Simulation summary

Heusler Pd2TiIn was studied in PBE+D3, where its net spin moment equals 0.0 μ_B/atom. cerium monosulfide (space group Fm-3m, No. 225) was studied in AM05, where its volume per atom equals 22 Å³ per atom. Experimentally, it has a volume of 24.11 Å³/atom (diffraction). Within RPA, rocksalt sodium bromide (geometry: r2SCAN-rVV10) is found to have a bulk modulus B of 24 GPa. Experiment gives it a bulk modulus of 22.6 GPa (4.2 K). rhombohedral boron carbide (space group R-3m, No. 166) was studied in PBE0, where its Debye temperature equals 1474 K. In experiments on it, the Debye temperature is 1480 K (polycrystal, from elastic constants, ultrasonic pulse-echo overlap). hexagonal close-packed zinc was studied in r²SCANh (remark: the same as without the splitting, since it has no polar mode), where its highest zone-centre mode frequency (LO/TO splitting included) equals 132 cm⁻¹. Ba5Ta4O15 (space group P-3m1, No. 164) was studied in vdW-DF3-opt2, where its formation enthalpy equals -3.3 eV per atom. Within r²SCAN0, AuCu3-type YbIn3 is found to have a formation enthalpy of -0.5 eV per atom. Ba3GeS5 (space group Pnma, No. 62) was studied in optB86b-vdW, where its volume per atom equals 27 Å³ per atom. Measurements on it find a volume of 27.49 Å³/atom (296 K, diffraction). Within MS2, CeMoO4Cl (space group Pc, No. 7) is found to have a net spin moment of 0.1 μ_B/atom. Within optB86b-vdW, quicklime is found to have a bulk modulus B of 114 GPa. In the lab, it shows a bulk modulus of 112 GPa (300 K, adiabatic). Within PBE+U, O'3-NaNiO2 (space group C2/m) is found to have a volume per atom of 10 Å³ per atom. In experiments on NaNiO2 (C2/m), the volume is 9.98 Å³/atom (diffraction). Within MS2, dicalcium nitride (space group R-3m, No. 166) is found to have a cell length a of 3.592 Å and a lattice parameter c of 19.210 Å. In the lab, Ca2N (R-3m) shows a = 3.638 Å (anti-CdCl2 type).